Computed values

| Crystal | Symmetry | System | Functional | Remark | Result | observed |
|---|---|---|---|---|---|---|
| trigonal NiTiS2 | P3m1, No. 156 | - | DFT (LDA) | - | net spin moment 0.0 μ_B/atom | - |
| ZnWO4 | C2/m | no spin | DFT (r2SCAN) | - | formation energy from the elements -2.1 eV per atom | ZnWO4 (P2/c): formation enthalpy -293 kcal/mol (298 K) |
| cubic NdZn | Pm-3m, No. 221 | - | DFT (r2SCAN) | - | cell volume per atom 25 Å³ per atom | volume 24.45 Å³/atom (diffraction) |
| rhombohedral LaAcGa2O6 | R32, No. 155 | - | DFT (r2SCAN) | - | formation energy from the elements -3.0 eV per atom | - |
| tetragonal Ac2Th2O6Te | I4/mmm, No. 139 | - | DFT (r2SCAN) | - | electron DOS mass 1.13 m₀; minimum directional electron effective mass 0.55 m₀; largest principal value of the conduction-band effective mass tensor 19.31 m₀; splitting between the lowest and next conduction bands at the conduction band minimum 0.50 eV; DOS effective mass m_d* for holes 8.66 m₀; effective hole mass m_h* along the direction of smallest mass 0.45 m₀ | - |
| Chevrel-phase YMo6Se8 | - | - | DFT (r2SCAN) | - | density ρ 6.97 g/cc; decomposition energy (negative if stable) 13 meV atom⁻¹; E_coh 4.71 eV per atom; DOS(E_F) 0.50 per eV per atom | - |
| rhombohedral K2Ge2O3 | R-3m, No. 166 | - | r2SCAN+rVV10 | - | formation energy from the elements -1.6 eV per atom | - |
| orthorhombic BaZn2O3 | Cmc21, No. 36 | - | DFT (r2SCAN) | - | formation energy from the elements -2.0 eV per atom | - |
| MgRuB | Fddd | - | PBEsol, Reuss's bound at 300 K | - | Reuss lower bound on the bulk modulus at T = 300 K from GGA-PBEsol 163.2 GPa | - |
| rhombohedral NiMoN2 | R3m, No. 160 | - | DFT (r2SCAN) | - | maximum local magnetic moment 1.43 μ_B; magnetisation μ_0M 0.00 T; absolute value of the spin polarization at E_F 0.0 %; energetic preference for ferromagnetism over the lowest-lying alternative ordering -74 meV per magnetic atom | - |
| hexagonal ReAg3P2 | P-6m2, No. 187 | wavelength: 633, thickness: 10 | PBEsol, from the optical spectrum | - | free-carrier plasma energy 4.59 eV | - |
| Na2Ta4O11 | R-3c | - | DFT (r2SCAN) | - | computed minimum direct band gap 4.13 eV | smallest direct gap 4.5 eV (powder, UV-vis diffuse reflectance) |
| cubic LiIr2Sb | Fm-3m, No. 225 | - | DFT (r2SCAN) | - | density ρ 14.61 g/cc; decomposition energy (negative if stable) 97 meV atom⁻¹; E_coh 4.86 eV per atom; DOS(E_F) 0.48 per eV per atom | - |
| VAs2 | C2/m | - | DFT (r2SCAN) | - | maximum zone-center phonon frequency without the nonanalytic correction 343 cm-1; minimum optical vibrational frequency 133 cm-1; root-mean-square vibrational frequency 217 cm-1 | - |
| tetragonal K3Ga8Sn | I-4m2, No. 119 | - | DFT (r2SCAN) | - | net spin moment 0.0 μ_B/atom | - |
| rhombohedral Ge2O3 | R-3, No. 148 | - | hybrid DFT (HSE06) | - | computed minimum direct band gap 4.51 eV | - |
| MgUB2O7 | Pbcm | - | DFT (r2SCAN) | - | cell volume per atom 13 Å³ per atom | volume 12.82 Å³/atom (diffraction) |
| Ga4(NH3)(NH2)Cl9 | P1 | - | r2SCAN+D4 | - | net spin moment 0.0 μ_B/atom | - |
| monoclinic KGaSn2O6 | C2/m, No. 12 | - | DFT (r2SCAN) | - | computed bandgap energy 3.1 eV | - |
| SbF3 | Ama2 | - | r2SCAN+D3 | - | net spin moment 0.0 μ_B/atom | - |
| tetragonal LiAgCl2 | P4/mmm, No. 123 | - | r2SCAN+rVV10 | - | net spin moment 0.0 μ_B/atom | - |
| Li2CaTeI2 | R3m | - | r2SCAN+rVV10 with independent particles and HSE06's gap, at 589 nm | - | birefringence at 589 nm (if below the direct band gap) 0.038; sub-direct-gap refractive index n(589 nm) 2.10 | - |
| orthorhombic RaAuH2 | Cmcm, No. 63 | - | DFT (r2SCAN) | - | cell volume per atom 19 Å³ per atom | - |
| BaPbI | P4/nmm | - | r2SCAN+rVV10 | - | density ρ 6.70 g/cc; decomposition energy (negative if stable) 92 meV atom⁻¹; E_coh 3.54 eV per atom; DOS(E_F) 0.47 per eV per atom | - |
| monoclinic Na2TiO3 | C2/c, No. 15 | - | DFT (r2SCAN) | - | formation energy from the elements -2.7 eV per atom | Na2TiO3 (phase not stated): formation enthalpy -1551.6 kJ/mol (298.15 K) |
| tetragonal Li2CaPd2 | I4/mmm, No. 139 | - | DFT-PBEsol | - | net spin moment 0.0 μ_B/atom | - |
| LiPdH3 | Pm-3m | - | DFT-PBE | - | density ρ 4.49 g/cc; decomposition energy (negative if stable) -33 meV atom⁻¹; E_coh 2.70 eV per atom; DOS(E_F) 0.11 per eV per atom | - |
| trigonal Ag2PtCl6 | P-31m, No. 162 | - | the Bethe-Salpeter equation (on r2SCAN's bands) | - | BSE binding energy of the lowest singlet exciton 0.251 eV; first bright exciton energy above S_1 119 meV; total oscillator strength per unit volume of the lowest-energy bright exciton 1.22 per nm³; singlet–triplet exchange splitting of the lowest exciton 151.5 meV | - |
| trigonal Cs2TiF6 | P-3m1, No. 164 | - | DFT (r2SCAN) | without LO-TO splitting | highest Γ-point phonon frequency 589 cm-1 | - |
| rhombohedral InCrO3 | R-3, No. 148 | - | r2SCAN+U+rVV10 | - | effective mass of electrons 0.37 m₀ | - |
| cubic Mg2AgIn | Fm-3m, No. 225 | - | DFT (r2SCAN) | - | density ρ 5.58 g/cc; E_coh 2.31 eV per atom; DOS(E_F) 0.302 per eV per atom | - |
| orthorhombic MgAlRhO4 | Imma, No. 74 | temperature: 300 | Boltzmann equation in PET-MAD, on a structure that the potential relaxed and DFT didn't | - | wave-like tunneling fraction of κ_L at 300 K from the Boltzmann transport equation with a machine learning potential 1 %; relative contribution of four-phonon processes to the scattering of heat-carrying modes at 300 K, from the Boltzmann transport equation with a machine-learned potential 3 %; phonon mean-free-path at a normalised accumulated thermal conductivity of 0.5 at 300 K (Peierls–Boltzmann equation, ML interatomic potential) 121.0 nm | - |